DFT results

orthorhombic NiLi2O2 | r2SCAN+rVV10 | magnetic moment: 0.00 μB per atom
CdNa2Se2 in No. 115 | r2SCAN+rVV10 | formation energy: -1.04 eV per atom
ZnCuPS4 in No. 82 | r2SCAN+rVV10 | volume: 19.5 Å³ per atom
Ti3Mn3Ni2O12 in No. 146, transition: Curie | r2SCAN+U fit to orders | Curie-Weiss temperature by the fit to orders: -32 K
MoMn2N3 in No. 63 | PBE | volume: 9.6 Å³ per atom
LiLaC2N4 in No. 140 | r2SCAN | calculated least direct gap: 3.16 eV
MoPbCsF6 in No. 216 | r2SCAN+U | largest atomic moment: 1.77 μB | magnetisation: 0.19 T | lead of parallel spins over the best other order: 0.0 meV per magnetic atom
ScZrCu2 in P4/mmm | r2SCAN | calculated band gap: 0.00 eV
PbPoS3 in Pnma | r2SCAN | calculated band gap: 0.99 eV
Mn5KO10 in No. 2 | r2SCAN+U | magnetic moment: 0.00 μB per atom
RhFeSr2O6 in No. 166 | r2SCAN | volume: 12.4 Å³ per atom
NiCl2 in No. 186 | r2SCAN+U (remark: the magnetic order is undecided) | largest atomic moment: 1.67 μB | magnetisation: 0.00 T | lead of parallel spins over the best other order: 0.0 meV per magnetic atom; vs measured: NiCl2 (R-3m): ordered moment 2.11 μB (for Ni)